rhombohedral BiAlO3 [R3c] (started as P1) was studied in MACE-MPA-0 (machine-learned potential), where its energy relative to the Pm-3m structure equals -74.63 meV/atom.
AuCu$_2$Ti [#216] was studied in r²SCAN, where its density of states within about 0.2 eV of the Fermi level equals 0.804 states/eV per atom and its mean Fermi velocity equals 3.347 10⁵ m/s.
rhombohedral barium titanium oxide [#160] (+1.5% biaxial strain in the (0001) plane) was studied in GW (G0W0@LDA), where its calculated band gap equals 4.1 eV. As measured, unstrained BaTiO3 (perovskite, P4mm) has a band gap of 3.3 eV (approximate).
Within revPBE, Pb2MoO5 [C2/m] is found to have a calculated smallest direct gap of 3.025 eV.
Within PBEsol, VMo2N3 [P-6m2] (+0.8% biaxial strain in the (11-20) plane) is found to have a density of states within about 0.4 eV of the Fermi level of 0.495 states/eV per atom, an energy relative to the unstrained cell of 2.700 meV/atom and a mean in-plane stress, positive in tension of 6.065 GPa.
Within HSE06@PBE, SnWO$_5$ [#6] (+0.75% biaxial strain in the (001) plane) is found to have a calculated band gap of 2.1 eV.
Within MACE-MPA-0 (machine-learned potential), CaOsS$_3$ [#62] is found to have a volume of 19 Å³/atom.
Within revPBE, Hf3SiO8 [Cmmm] (remark: doubtful: it includes the strain energy of another functional's geometry) is found to have an energy of formation of -3.1 eV/atom.
Zn2SeTe [P3m1] (-2.4% uniaxial strain along [0001]) was studied in PBE, where its mean electron mass equals 0.09 m_e.
rock-salt magnesium selenide [#225] was studied in GW (G0W0@PBE), where its calculated smallest direct gap equals 3.903 eV. Experiment gives MgSe (zincblende, F-43m) a band gap of 4.0 eV.
Within GW (G0W0@LDA), HfSnS$_3$Se [#156] is found to have a calculated band gap of 1.1 eV.
A sheet of HfZrS4 (+2.4% uniaxial strain along a shortest lattice vector, other dimensions held) was studied in HSE06@PBE, where its electron affinity equals 4.8 eV.
Within PBE, AuCuSnBi [#156] (+2% biaxial strain in the (11-20) plane) is found to have a volume of 23 Å³/atom.
Within PBEsol+D3(BJ), wurtzite CdSe [P63mc] is found to have a lowest optical phonon at the zone centre (negative if imaginary) of 29.33 cm⁻¹.
Within PBE, L12 TiPt$_3$ [#221] (+0.5% biaxial strain in the (110) plane) is found to have a volume of 15 Å³/atom. Experimentally, unstrained TiPt3 (Pm-3m) has a volume of 14.80 Å³/atom (diffraction).
AuHgSn8 [C222] was studied in vdW-DF2 (remark: doubtful), where its density of states within about 0.2 eV of the Fermi level equals 0.506 states/eV per atom.